First-principles data

When AlAsTe₂Zn₂ (P3m1, No. 156) is calculated with r2SCAN+rVV10, the ρ is 5.16 g/cm³, the energy relative to competing phases is 43 meV per atom and the cohesive energy of the solid is 3.05 eV atom⁻¹.
When Cr₂F₅ (chromium(II,III) fluoride) (C2/c, No. 15) is calculated with r2SCAN+U, the formation energy is -2.9 eV atom⁻¹.
We ran DFT-PBE on NiTa₂ (I4/mmm, No. 139) and found that its theoretical bandgap is 0.0 eV. When NiTa2 (C16, I4/mcm) is measured, the band gap is 0 eV (a metal, no gap).
When Cu₃NbSe₂Te₂ (Cmm2, No. 35) is calculated with DFT-HSE06, the theoretical minimum vertical gap between the valence and conduction bands is 2.19 eV.
We ran DFT-r2SCAN on GaRuU (P6̄2m, No. 189) (no spin) and found that its ρ is 12.62 g/cm³, its cohesive energy of the solid is 5.19 eV atom⁻¹ and its N(E_F) is 1.235 per eV per atom.
We ran a fit to the RPA's screening (on r2SCAN's bands) on In2SnBr6 (R3) and found that its inverse screening length is 1.16 Å⁻¹.
We ran r2SCAN+rVV10 on PdSeS (Pca21) and found that its ρ is 5.87 g/cm³, its energy relative to competing phases is 16 meV per atom and its cohesive energy of the solid is 3.72 eV atom⁻¹.
We ran optB86b-vdW on Tm(OH)₃ (thulium hydroxide) (Cc, No. 9) and found that its mean atomic volume is 9 A^3/atom.
We ran r2SCAN+U+rVV10 on Br₇HgMnW (C2/m, No. 12) and found that its formation energy is -0.8 eV atom⁻¹.
We ran r2SCAN+U on K3U4O12 (P4mm) and found that its maximum local moment m_max is 0.93 μ_B, its saturation magnetic polarisation J_s is 0.00 T and its magnetic energy difference ΔE = E_other − E_FM (lowest-energy other order) is -14 meV per magnetic atom.
We ran vdW-DF-cx on LiSmS2 (P-3m1) (remark: 4f levels left out) and found that its theoretical bandgap is 1.7 eV.
When CsIrO₈P₂ (C2/m, No. 12) is calculated with DFT-HSE06, the formation energy is -1.8 eV atom⁻¹.
We ran r2SCAN+U on α-Bi2O3 (P21/c) and found that its ρ is 9.27 g/cm³. Experimentally, Bi2O3 (P21/c) has a density of 9.37 g/cm³ (bismite).
We ran DFT-PBE on Ba2SrAu2Pb (P-3m1) and found that its mean atomic volume is 34 A^3/atom.
When NdZnSbO (P4/nmm) is calculated with DFT-r2SCAN, the formation energy is -1.9 eV atom⁻¹.
When I₂KTl (Cm, No. 8) is calculated with DFT-r2SCAN, the formation energy is -1.2 eV atom⁻¹.
We ran DFT-PBE on InPdZr (P6̄2c, No. 190) and found that its total magnetic moment per atom is 0.0 Bohr magnetons per atom.
We ran DFT-r2SCAN on Cl₃H₄PV (P6₃mc, No. 186) and found that its mean atomic volume is 17 A^3/atom.
When AlOs₃Y₂ (R3̄m, No. 166) is calculated with DFT-r2SCAN, the mean atomic volume is 18 A^3/atom.
When MnRhBi3 (Cmmm) is calculated with r2SCAN+rVV10, the total magnetic moment per atom is 0.0 Bohr magnetons per atom.
When K₃NiF₆ (potassium hexafluoronickelate(III)) (P4/m, No. 83) is calculated with r2SCAN+U, the mean atomic volume is 16 A^3/atom.
We ran DFT-HSE06 on Cs3Lu2Cl9 (P-3m1) and found that its theoretical minimum vertical gap between the valence and conduction bands is 6.26 eV.
We ran PBEsol+DMFT at 600 K, paramagnetic on CrCl₂ (chromium(II) chloride) (Pnnm, No. 58) (double counting: following, kelvin: 600) and found that its PM-phase electronic gap within DMFT is 1.6 eV and its largest long-lived local moment along one axis in paramagnetic DMFT is 3.9 μ_B.
We ran DFT-r2SCAN on CoGaGeLu (Cmcm, No. 63) and found that its ρ is 9.21 g/cm³, its energy relative to competing phases is 100 meV per atom, its cohesive energy of the solid is 4.40 eV atom⁻¹ and its N(E_F) is 0.66 per eV per atom.
When As₂Mn₂NiO₂Sr₂ (I4/mmm, No. 139) is calculated with DFT-r2SCAN, the mean atomic volume is 17 A^3/atom.
We ran DFT-PBE on CrMg₂MnTe₄ (I4̄2m, No. 121) and found that its formation energy is -0.4 eV atom⁻¹.
We ran r2SCAN fit to orders on F₆HgK₂Pd (P2₁/c, No. 14) (transition: Néel) and found that its mean-field Néel temperature T_N from energy mapping is 69 K, its Weiss temperature θ from a fit to spin-configuration energies is -155 K, its spin-wave bandwidth from exchange constants fitted to magnetic orderings is 30 meV and its spin-wave velocity v_sw from exchange constants fitted to different magnetic orders is 19.7 km s⁻¹.
When KCrSn2O6 (P2/m) (pH: 7) is calculated with a Pourbaix diagram (r2SCAN+U, with tabulated energies of ions and oxides), the aqueous decomposition free energy ΔG_pbx at 1.23 V and pH 7 is 0.25 eV atom⁻¹, the fraction of atoms, not counting oxygen and hydrogen, that pass into solution or the gas phase at pH 7 and a potential of 1.23 V is 50 % and the volume of oxygen-bearing solid decomposition products relative to the original volume at 1.23 V and pH 7 is 0.5.
We ran DFT-r2SCAN on LiTaN2 (R-3m) and found that its ρ is 8.61 g/cm³, its energy relative to competing phases is 47 meV per atom and its cohesive energy of the solid is 6.01 eV atom⁻¹.
We ran r2SCAN+D4 on Br₇NP₂ (C2, No. 5) and found that its total magnetic moment per atom is 0.0 Bohr magnetons per atom.
We ran DFT-r2SCAN on O₉Rb₂Si₄ (R3̄m, No. 166) and found that its mean atomic volume is 13 A^3/atom.
When Cs₂H₆InNa (R3̄m, No. 166) is calculated with DFT-r2SCAN, the formation energy is -0.2 eV atom⁻¹.